Calculated properties

| crystal | symmetry | system | theory | remark | volume [Å³ per atom] | measured |
|---|---|---|---|---|---|---|
| monoclinic HfTiIr2Si4 | Pm, no. 6 | pressure: 4.5 GPa | MACE-MPA-0 (machine-learned potential) | doubtful: it relaxed to a cell whose proportions differ from the given one's by over 8% | 14.3 | - |
| rhombohedral Cd2SnGeO6 | R3, no. 146 | - | DFT (LDA) | - | 11.0 | - |
| hexagonal W6MoN7 | P-6m2, no. 187 | under biaxial strain of +1% in the (11-20) plane | DFT-PBEsol | - | 10.2 | - |
| orthorhombic Sn6S5Se | Amm2, no. 38 | under biaxial strain of -2% in the (001) plane | DFT (LDA) | - | 22.4 | - |
| monoclinic Hf3Zr3SiC2N3 | Cm, no. 8 | under biaxial strain of -0.8% in the (001) plane | DFT-PBEsol | - | 12.9 | - |
| monoclinic GaAlN2 | Cm, no. 8 | - | DFT-PBEsol | - | 10.9 | - |
| ZrTaTi2Si4 | Cmmm | -0.5% uniaxial strain along [100] | DFT-PBEsol | - | 15.4 | - |
| 2H-GaAs | - | +2.4% strain applied along the [0001] axis | GFN1-xTB (tight binding) | - | 24.4 | unstrained GaAs (F-43m): volume 22.59 Å³/atom (diffraction) |